Simulation summary

We ran PBEsol on NiGa₂S₄ (nickel gallium sulfide) (space group I-4) (remark: without LO-TO splitting) and found that its maximum zone-center phonon frequency (no LO-TO splitting) is 348 1/cm. Experimentally, NiGa2S4 (trigonal layered, P-3m1) has a highest zone-centre phonon of 450 cm⁻¹ (single crystal, Raman scattering).
When CoTe₅ (cobalt telluride) (space group P2/m) (pressure: 3 GPa) is calculated with HSE06, the average volume per atom is 26 Å^3/atom.